First-principles data

Calculations on Al3Cu2(10-10) surface in P-3m1 (t_film = 14.4 Å) with LDA yield a calculated VBM–CBM gap of 0.00 eV.

With LDA, we obtain for PdS2(010) surface in Pbca (t_film = 11.2 Å) a calculated VBM–CBM gap of 0.00 eV. In the lab, bulk PdS2 (Pbca) shows a band gap of 0.8 eV (powder, upper end of quoted experimental range 0.7-0.8 eV).

Calculations on Zn6Se3Te2S in P1 with r2SCAN yield a calculated VBM–CBM gap of 0.94 eV.

With LDA, we obtain for Na2SO4-V a calculated VBM–CBM gap of 4.88 eV.

Calculations on theta-Al2O3(100) surface (t_film = 22.9 Å) with PBEsol yield a calculated VBM–CBM gap of 4.31 eV. When bulk Al2O3 (θ, C2/m) is measured, the band gap is 7.4 eV.

With HSE06, we obtain for ordered Sc0.5Al0.5N in P3m1 a calculated VBM–CBM gap of 4.35 eV.

With HSE06, we obtain for paraelectric CsH2PO4 a calculated VBM–CBM gap of 7.11 eV.

With WC, we obtain for Mg3STe2(11-20) surface in P-3m1 (t_film = 8.0 Å) a calculated VBM–CBM gap of 1.12 eV.

Calculations on wurtzite AlAs in P63mc with r2SCAN yield a calculated VBM–CBM gap of 2.14 eV. As measured, AlAs (F-43m) has a band gap of 2.2 eV (298 K).

Calculations on α-cristobalite SiO2 in P41212 with PBE yield a calculated VBM–CBM gap of 5.50 eV. As measured, SiO2 (amorphous, fused silica) has a band gap of 9.0 eV (298 K).

With r2SCAN, we obtain for TlAgSe(010) surface in Pnma (t_film = 4.6 Å) a calculated VBM–CBM gap of 1.17 eV.

With HSE06@PBE, we obtain for a sheet of 1T-SnSe2 in P-3m1 (3 layers) a calculated VBM–CBM gap of 1.21 eV. As measured, bulk SnSe2 (P-3m1) has a band gap of 1.2 eV (300 K, optical absorption).

With PBEsol, we obtain for CdHgMg2Se4 in Pmm2 a calculated VBM–CBM gap of 0.83 eV.

With rev-vdW-DF2, we obtain for a sheet of WMoS3Se in Cm (2 layers) a calculated VBM–CBM gap of 0.98 eV.

With HSE06@PBE, we obtain for Al3GaO6 in Cm a calculated VBM–CBM gap of 5.64 eV. Measurements on Al3GaO6 (alloy, R-3c) find a band gap of 7.88 eV (film, XPS energy-loss onset).

Calculations on Li2TaNbO6 in R3 with HSE06@PBE yield a calculated VBM–CBM gap of 5.44 eV.

Calculations on ordered Sr0.5Ca0.5Zn2P2(010) surface in C2/m (t_film = 6.0 Å) with r2SCAN yield a calculated VBM–CBM gap of 1.09 eV.

Calculations on LuLa3O6(010) surface in Cm (t_film = 3.8 Å) with r2SCAN yield a calculated VBM–CBM gap of 3.20 eV.

With PBE0@PBE, we obtain for zinc-blende CdSe a calculated VBM–CBM gap of 2.15 eV. Experiment gives CdSe (F-43m) a band gap of 1.7 eV (sphalerite, 300 K, direct).

Calculations on Al2NiNb(100) surface in I-4m2 (t_film = 9.4 Å) with r2SCAN yield a calculated VBM–CBM gap of 0.00 eV.

With r2SCAN, we obtain for the (100) surface of CoNiGeSi in P21 (4.5 Å film) a calculated VBM–CBM gap of 0.00 eV.

Calculations on a 2D slab of WNbTe4 in Cm (1L nanosheet) with vdW-DF-C09 yield a calculated VBM–CBM gap of 0.00 eV.

Calculations on a 2D slab of Mo2Ta2O11 in R-3m (1L nanosheet) with HSE06@PBE yield a calculated VBM–CBM gap of 4.48 eV.

Calculations on the (010) surface of In2GaAs2Sb in Imm2 (19.6 Å film) with HSE03 yield a calculated VBM–CBM gap of 0.66 eV.

Calculations on a sheet of In2SeS in P63mc (3 layers) with rVV10 yield a calculated VBM–CBM gap of 0.60 eV.

Calculations on a sheet of α-SnO in P4/nmm (5 layers) with PBEsol+D3 (remark: doubtful: the gap is so narrow that the bands may be crossed or inverted) yield a calculated VBM–CBM gap of 0.13 eV. Experimentally, SnO (P4/nmm) has an optical gap of 4.2 eV (nanostructure, 1 layer, electron energy-loss onset).

Calculations on a 2D slab of ScBiSTe2 in R3m (2 monolayers) with rVV10 yield a calculated VBM–CBM gap of 0.00 eV.

Calculations on a (100) film of TaMo (about 10 Å thick, with Ti for the outermost Ta) with PBE yield a calculated VBM–CBM gap of 0.00 eV.

Calculations on Zr3Hf3C5N in P31m with PBEsol yield a calculated VBM–CBM gap of 0.00 eV.

Calculations on BaSrTi2O6 in Fm-3m with WC yield a calculated VBM–CBM gap of 1.74 eV. Experimentally, Ba0.5Sr0.5TiO3 (alloy, Pm-3m) has an optical gap of 3.05 eV (film, spin-coated at 5500 rpm on Si(100), annealed 850 C, reflectance Tauc plot).

With vdW-DF-cx, we obtain for ordered AlP0.6As0.4(100) surface in Imm2 (t_film = 4.0 Å) a calculated VBM–CBM gap of 2.16 eV.

Calculations on ordered Ga0.5Al0.5Sb(010) surface in Cm (t_film = 4.4 Å) with HSE06@PBE yield a calculated VBM–CBM gap of 1.70 eV.